First-principles data

## SiGeS4 in I41/a
rVV10 results
volume: 22 Å³ per atom

## RbCdSb in P6₃/mmc
HSE06 results
volume: 38 Å³ per atom

## cubic Hf₃N₄, uniaxially strained by +1.5% along [110]
r2SCAN results
volume: 11 Å³ per atom
measured: unstrained Hf3N4 (I-43d): volume = 10.75 Å³/atom (diffraction)

## CaSnS₂ in P4/mmm
optB88-vdW results
volume: 24 Å³ per atom

## MgS in P4₂/mnm
PET-OMAD-S (machine-learned potential) results
volume: 23 Å³ per atom
measured: MgS (Fm-3m): volume = 17.61 Å³/atom (diffraction)

## PtCu3 in Pm-3m
SCAN+rVV10 results
volume: 12 Å³ per atom

## ScAgZnAl in F4̄3m
OFR2 results
volume: 17 Å³ per atom

## AuIn₄ in Ccce
HSE06 results
volume: 25 Å³ per atom

## Pb3Sn2S3Se2 in R3m, at 1 GPa
SevenNet-0 (machine-learned potential) results
volume: 27 Å³ per atom

## Ga₃AlAs₂Sb₂ in R3m, uniaxially strained by -1% along [11̄00]
r2SCAN results
volume: 26 Å³ per atom

## MgCu₃B in Pm3̄m
LAK results
volume: 13 Å³ per atom

## TaVPt₆ in Cmmm, +0.8% isotropic strain within the (001) plane
PET-OMat-S (machine-learned potential) results
volume: 16 Å³ per atom

## antiperovskite Ti₃AlC, uniaxially strained by +2.25% along [110]
SCAN results
volume: 15 Å³ per atom

## Hf2ZrTi6CN2 in Cm
HSE06 results
volume: 15 Å³ per atom

## MgZnSe₂ in P4̄m2, under 1 GPa pressure
WC results
volume: 24 Å³ per atom

## Cd4Se3Te in Cm
HISS results
volume: 30 Å³ per atom